First-principles data

## ScAl₂N₃ [Immm, #71]
hybrid DFT (HSE06) results
computed largest gap near EF: 2.578 eV
computed HOMO-LUMO energy gap ΔEHL: 2.578 eV

## 2H-AlP
hybrid DFT (HSE06) results
computed largest gap near EF: 2.812 eV
computed HOMO-LUMO energy gap ΔEHL: 2.812 eV
experiment: AlP (F-43m): band gap 2.45 eV (300 K, indirect absorption edge)

## monoclinic BiSbO₄ [C2/c, #15], neutral Sb on the Bi site, 36-atom cell
HSE06@PBE results
computed largest gap near EF: 3.468 eV
computed HOMO-LUMO energy gap ΔEHL: 3.468 eV

## LuAlO₃ [Cm, #8], neutral Al vacancy (4-fold site), 30-atom cell
LAK results
computed largest gap near EF: 2.767 eV
computed HOMO-LUMO energy gap ΔEHL: 1.000 eV

## SnGe₄SiN₈ [Pm, #6], neutral H interstitial defect, 28-atom cell
DFT-PBEsol results
computed largest gap near EF: 1.494 eV
computed HOMO-LUMO energy gap ΔEHL: 0.000 eV

## β-Si₃N₄ [P6₃/m, #176]
SCAN results
computed largest gap near EF: 4.952 eV
computed HOMO-LUMO energy gap ΔEHL: 4.952 eV
experiment: Si3N4 (amorphous): band gap 5.0 eV (298 K)

## SnSi2Ge3 [P3m1]
B3LYP results
computed largest gap near EF: 0.339 eV
computed HOMO-LUMO energy gap ΔEHL: 0.339 eV

## ZrSe₂ [P2₁/c, #14]
r²SCANh results
computed largest gap near EF: 1.164 eV
computed HOMO-LUMO energy gap ΔEHL: 1.164 eV
experiment: ZrSe2 (C6 (CdI2 type), P-3m1): optical gap 1.2 eV (298 K)

## SnS2 [I41/amd], Al substituting for Sn, 1 in 8
PW91 results
computed largest gap near EF: 0.956 eV
computed HOMO-LUMO energy gap ΔEHL: 0.000 eV
experiment: undoped SnS2 (CdI2 type, P-3m1): band gap 2.21 eV (indirect, optical absorption)

## Al₆As₂PSb₃ [P31m, #157]
LAK results
computed largest gap near EF: 1.001 eV
computed HOMO-LUMO energy gap ΔEHL: 1.001 eV

## GeP, neutral Ge vacancy (site 2 of 3) in a sheet, 36-atom cell
HSEsol results
remark: doubtful: differences from other cells or methods may come from unequal k-meshes, smearings or other settings
computed largest gap near EF: 0.460 eV
computed HOMO-LUMO energy gap ΔEHL: 0.460 eV
net μ_spin per cell: 2 μ_B
largest atomic spin magnetic moment: 0.349 μ_B

## CdTe [I4̄m2, #119], Au substituting for Cd, under +0.75% of biaxial strain in the (001) plane, 1 in 16
DFT-PBEsol results
computed largest gap near EF: 0.374 eV
computed HOMO-LUMO energy gap ΔEHL: 0.000 eV
experiment: undoped CdTe (zincblende, F-43m): band gap 1.43 eV (298 K)

## 3C-SiC [F-43m], In substituting for Si, 1 in 27
PBEsol+D3 results
remark: doubtful: the moment doesn't fit the electron count, so bands are partly filled on this k-mesh
computed largest gap near EF: 0.968 eV
computed HOMO-LUMO energy gap ΔEHL: 0.000 eV
experiment: undoped SiC (3C, F-43m): band gap 2.2 eV (bulk)

## Sc4InN5 [R-3m], neutral In-on-Sc antisite (site 2 of 2), 30-atom cell
SCAN results
computed largest gap near EF: 1.243 eV
computed HOMO-LUMO energy gap ΔEHL: 1.243 eV

## ZrSiC₂ [R3m, #160], neutral Zr on the Si site, 28-atom cell
DFT-PBEsol results
computed largest gap near EF: 0.817 eV
computed HOMO-LUMO energy gap ΔEHL: 0.817 eV

## MnRh₂O₄ [I4₁/amd, #141], Bi substituting for Mn, 1 in 4
DFT-PBEsol results
remark: doubtful: the moment doesn't fit the electron count, so bands are partly filled on this k-mesh
computed largest gap near EF: 0.224 eV
computed HOMO-LUMO energy gap ΔEHL: 0.000 eV